{"compound": "PaTeClO6", "space_group": "Imma", "method": "r2SCAN shifted to the HSE06 gap", "energy at which direct absorption first reaches 1 per micrometre [eV]": 4.20, "theoretical blueshift of the absorption onset from the bandgap [eV]": 0.74, "energy at which direct absorption first reaches 10 per micrometre [eV]": 4.80, "α at 589 nm (direct transitions only) [per μm]": 0.00, "ideal PCE at 0.5 μm absorber thickness (direct transitions only) [%]": 0.1}
{"compound": "YTaFe", "space_group": "P4/nmm", "method": "r²SCAN", "avg. Im ε_inter for λ from 800 to 2500 nm": 24}
{"compound": "LiCmSe2", "space_group": "I41/amd", "method": "r²SCAN", "net magnetisation [μB per formula unit]": 0.00}
{"compound": "CrFe2Ni", "space_group": "Cmm2", "method": "r²SCAN", "real part ε1 of the complex permittivity for 633 nm light": -4.9, "imaginary part of the dielectric function at 633 nm": 31}
{"compound": "K3Bi5Cu2S10", "space_group": "Pnnm", "method": "r2SCAN+rVV10", "cell volume per atom [Å^3/atom]": 25.1, "experiment": "volume 25.30 Å³/atom (diffraction)"}
{"compound": "Zr3Mn4Si4", "space_group": "Immm", "method": "r²SCAN", "net spin moment [μ_B/atom]": 0.00}
{"compound": "La8InAl7O24", "space_group": "Pm-3m", "method": "r²SCAN", "formation energy per atom [eV/atom]": -3.47}
{"compound": "telluropalladinite (Pd9Te4)", "method": "r²SCAN", "intensity reflection coefficient at 450 nm [%]": 47, "intensity reflection coefficient at 550 nm [%]": 53, "intensity reflection coefficient at 633 nm [%]": 58, "intensity reflection coefficient at 650 nm [%]": 59}
{"compound": "La2Mg4RhPd", "space_group": "Amm2", "method": "r²SCAN", "rigidity modulus [GPa]": 23.2, "elastic modulus (E) [GPa]": 61.0, "transverse contraction ratio": 0.31, "D_calc [g cm⁻³]": 5.18, "bulk modulus (K) [GPa]": 54.6, "universal anisotropy index A^U": 2.0}
{"compound": "BaAgGa2Ge", "space_group": "Imm2", "method": "r²SCAN", "nearest-neighbour Ga–Ge distance [angstrom]": 2.61, "nearest-neighbour Ag–Ga distance [angstrom]": 2.66, "nearest-neighbour Ba–Ge distance [angstrom]": 3.46}
{"compound": "La4ReBr5", "space_group": "C2/m", "method": "r2SCAN+rVV10", "product of resistivity and electron mean free path along the least favourable axis [×10⁻¹⁶ Ω m²]": 866}
{"compound": "BaCu4S4", "space_group": "I4/m", "method": "r²SCAN", "rigidity modulus [GPa]": 26.9, "elastic modulus (E) [GPa]": 72.2, "transverse contraction ratio": 0.34, "D_calc [g cm⁻³]": 5.09, "bulk modulus (K) [GPa]": 77.3, "universal anisotropy index A^U": 0.88}